| formula | symmetry | case | experiment | method | result |
|---|---|---|---|---|---|
| Au2SbAsTe2 | Cc | temperature: 300 | - | r2SCAN+rVV10 | r2SCAN-BTE phonon thermal conductivity at 300 K, maximised over all directions 3.56 W/(m·K); direction-averaged phonon thermal conductivity of the isotopically pure crystal at 300 K from the Boltzmann transport equation with r2SCAN 2.71 W/(m·K); 4ph scattering rate Γ_4ph normalised by the total rate for heat-carrying modes at 300 K (BTE with r2SCAN force constants) 8.2 %; phonon mean free path at 50% cumulative lattice thermal conductivity at 300 K (BTE, r2SCAN) 50.3 nm; κ_lat along the a axis at 300 K from the phonon Boltzmann equation in r2SCAN 3.26 W/(m·K); lattice thermal conductivity along the b axis at 300 K (BTE, r2SCAN) 1.49 W/(m·K) |
| CuAlTe2 | I-42d | temperature: 300 | thermal conductivity = 5.6 W/(m K) (300 K, less the electrons' part) | r2SCAN+rVV10 | r2SCAN-BTE phonon thermal conductivity at 300 K, maximised over all directions 11.13 W/(m·K); direction-averaged phonon thermal conductivity of the isotopically pure crystal at 300 K from the Boltzmann transport equation with r2SCAN 11.28 W/(m·K); 4ph scattering rate Γ_4ph normalised by the total rate for heat-carrying modes at 300 K (BTE with r2SCAN force constants) 16.6 %; phonon mean free path at 50% cumulative lattice thermal conductivity at 300 K (BTE, r2SCAN) 195.8 nm; κ_lat along the a axis at 300 K from the phonon Boltzmann equation in r2SCAN 11.13 W/(m·K); lattice thermal conductivity along the b axis at 300 K (BTE, r2SCAN) 11.13 W/(m·K) |
| La2ZrSe5 | Pnma, orthorhombic | - | - | r2SCAN+rVV10 | r2SCAN-BTE phonon thermal conductivity at 300 K, maximised over all directions 1.99 W/(m·K) |
| ScSbO4 | I4_1md, tetragonal | - | - | r2SCAN | r2SCAN-BTE phonon thermal conductivity at 300 K, maximised over all directions 22.05 W/(m·K); lattice heat conductivity over linear thermal expansivity (λ_lat/α) at 300 K with the r2SCAN functional 5.22 MW/m |
| Ac2Ge2O7 | P2_1/c, monoclinic | temperature: 300 | - | r2SCAN | r2SCAN-BTE phonon thermal conductivity at 300 K, maximised over all directions 1.20 W/(m·K); direction-averaged phonon thermal conductivity of the isotopically pure crystal at 300 K from the Boltzmann transport equation with r2SCAN 1.06 W/(m·K); 4ph scattering rate Γ_4ph normalised by the total rate for heat-carrying modes at 300 K (BTE with r2SCAN force constants) 10.7 %; phonon mean free path at 50% cumulative lattice thermal conductivity at 300 K (BTE, r2SCAN) 14.5 nm; κ_lat along the a axis at 300 K from the phonon Boltzmann equation in r2SCAN 0.95 W/(m·K); lattice thermal conductivity along the b axis at 300 K (BTE, r2SCAN) 1.02 W/(m·K) |
| Zn3Sb2Se6 | I-43m | temperature: 300 | - | r2SCAN | r2SCAN-BTE phonon thermal conductivity at 300 K, maximised over all directions 3.33 W/(m·K); 4ph scattering rate Γ_4ph normalised by the total rate for heat-carrying modes at 300 K (BTE with r2SCAN force constants) 9.0 %; phonon mean free path at 50% cumulative lattice thermal conductivity at 300 K (BTE, r2SCAN) 70.0 nm; κ_lat along the a axis at 300 K from the phonon Boltzmann equation in r2SCAN 3.33 W/(m·K); lattice thermal conductivity along the b axis at 300 K (BTE, r2SCAN) 3.33 W/(m·K); c-axis phonon thermal conductivity κph at T = 300 K (Boltzmann transport equation, r²SCAN meta-GGA) 3.33 W/(m·K) |
| Cs2Se2S | Pmc2_1, orthorhombic | - | - | r2SCAN | r2SCAN-BTE phonon thermal conductivity at 300 K, maximised over all directions 0.41 W/(m·K) |
| zinc metaborate | I-4, tetragonal | temperature: 300 | - | r2SCAN | r2SCAN-BTE phonon thermal conductivity at 300 K, maximised over all directions 28.87 W/(m·K); direction-averaged phonon thermal conductivity of the isotopically pure crystal at 300 K from the Boltzmann transport equation with r2SCAN 29.77 W/(m·K); 4ph scattering rate Γ_4ph normalised by the total rate for heat-carrying modes at 300 K (BTE with r2SCAN force constants) 3.9 %; phonon mean free path at 50% cumulative lattice thermal conductivity at 300 K (BTE, r2SCAN) 218.9 nm; κ_lat along the a axis at 300 K from the phonon Boltzmann equation in r2SCAN 28.28 W/(m·K); lattice thermal conductivity along the b axis at 300 K (BTE, r2SCAN) 28.28 W/(m·K) |
| Cd2Sn2AsP3 | C2, monoclinic | - | - | r2SCAN+rVV10 | r2SCAN-BTE phonon thermal conductivity at 300 K, maximised over all directions 12.71 W/(m·K); ΔκL/κL from natural to isotopically pure composition (r2SCAN+vdW, 300 K) 2.5 % |
| Li3Be3As2P | Cmcm, orthorhombic | - | - | r2SCAN | r2SCAN-BTE phonon thermal conductivity at 300 K, maximised over all directions 3.79 W/(m·K) |
| DyLuO2S | P3m1, trigonal | temperature: 300 | - | r2SCAN | r2SCAN-BTE phonon thermal conductivity at 300 K, maximised over all directions 16.49 W/(m·K); direction-averaged phonon thermal conductivity of the isotopically pure crystal at 300 K from the Boltzmann transport equation with r2SCAN 14.77 W/(m·K); 4ph scattering rate Γ_4ph normalised by the total rate for heat-carrying modes at 300 K (BTE with r2SCAN force constants) 5.0 %; phonon mean free path at 50% cumulative lattice thermal conductivity at 300 K (BTE, r2SCAN) 60.2 nm; κ_lat along the a axis at 300 K from the phonon Boltzmann equation in r2SCAN 16.49 W/(m·K); lattice thermal conductivity along the b axis at 300 K (BTE, r2SCAN) 16.49 W/(m·K) |
| beryllium silicon nitride | P-4m2, tetragonal | temperature: 300 | - | r2SCAN | r2SCAN-BTE phonon thermal conductivity at 300 K, maximised over all directions 320.66 W/(m·K); direction-averaged phonon thermal conductivity of the isotopically pure crystal at 300 K from the Boltzmann transport equation with r2SCAN 293.05 W/(m·K); 4ph scattering rate Γ_4ph normalised by the total rate for heat-carrying modes at 300 K (BTE with r2SCAN force constants) 2.1 %; phonon mean free path at 50% cumulative lattice thermal conductivity at 300 K (BTE, r2SCAN) 157.5 nm; κ_lat along the a axis at 300 K from the phonon Boltzmann equation in r2SCAN 320.66 W/(m·K); lattice thermal conductivity along the b axis at 300 K (BTE, r2SCAN) 320.66 W/(m·K) |
| CaTh2CuAs3Te | C2 | temperature: 300 | - | r2SCAN | r2SCAN-BTE phonon thermal conductivity at 300 K, maximised over all directions 1.34 W/(m·K); direction-averaged phonon thermal conductivity of the isotopically pure crystal at 300 K from the Boltzmann transport equation with r2SCAN 1.23 W/(m·K); 4ph scattering rate Γ_4ph normalised by the total rate for heat-carrying modes at 300 K (BTE with r2SCAN force constants) 5.5 %; phonon mean free path at 50% cumulative lattice thermal conductivity at 300 K (BTE, r2SCAN) 28.2 nm; κ_lat along the a axis at 300 K from the phonon Boltzmann equation in r2SCAN 1.33 W/(m·K); lattice thermal conductivity along the b axis at 300 K (BTE, r2SCAN) 1.28 W/(m·K) |
| AuAlO2 | R-3m, rhombohedral | temperature: 300 | - | r2SCAN | r2SCAN-BTE phonon thermal conductivity at 300 K, maximised over all directions 40.69 W/(m·K); direction-averaged phonon thermal conductivity of the isotopically pure crystal at 300 K from the Boltzmann transport equation with r2SCAN 38.91 W/(m·K); 4ph scattering rate Γ_4ph normalised by the total rate for heat-carrying modes at 300 K (BTE with r2SCAN force constants) 12.0 %; phonon mean free path at 50% cumulative lattice thermal conductivity at 300 K (BTE, r2SCAN) 47.6 nm; κ_lat along the a axis at 300 K from the phonon Boltzmann equation in r2SCAN 40.69 W/(m·K); lattice thermal conductivity along the b axis at 300 K (BTE, r2SCAN) 40.69 W/(m·K) |
| Rb2BaSnTe4 | P2_1/c, monoclinic | temperature: 300 | - | r2SCAN+rVV10 | r2SCAN-BTE phonon thermal conductivity at 300 K, maximised over all directions 0.30 W/(m·K); direction-averaged phonon thermal conductivity of the isotopically pure crystal at 300 K from the Boltzmann transport equation with r2SCAN 0.27 W/(m·K); 4ph scattering rate Γ_4ph normalised by the total rate for heat-carrying modes at 300 K (BTE with r2SCAN force constants) 18.7 %; phonon mean free path at 50% cumulative lattice thermal conductivity at 300 K (BTE, r2SCAN) 6.7 nm; κ_lat along the a axis at 300 K from the phonon Boltzmann equation in r2SCAN 0.30 W/(m·K); lattice thermal conductivity along the b axis at 300 K (BTE, r2SCAN) 0.24 W/(m·K) |
| CdGe7Te8 | R3m, rhombohedral | temperature: 300 | - | r2SCAN+rVV10 | r2SCAN-BTE phonon thermal conductivity at 300 K, maximised over all directions 1.33 W/(m·K); direction-averaged phonon thermal conductivity of the isotopically pure crystal at 300 K from the Boltzmann transport equation with r2SCAN 1.21 W/(m·K); 4ph scattering rate Γ_4ph normalised by the total rate for heat-carrying modes at 300 K (BTE with r2SCAN force constants) 14.0 %; phonon mean free path at 50% cumulative lattice thermal conductivity at 300 K (BTE, r2SCAN) 9.9 nm; κ_lat along the a axis at 300 K from the phonon Boltzmann equation in r2SCAN 1.33 W/(m·K); lattice thermal conductivity along the b axis at 300 K (BTE, r2SCAN) 1.33 W/(m·K) |